- TeOF2 (Pca21): HSE06+D3(BJ) cell volume per atom 16.2 Å³/atom; vs measured: TeOF2 (P21): volume = 15.07 Å³/atom (diffraction)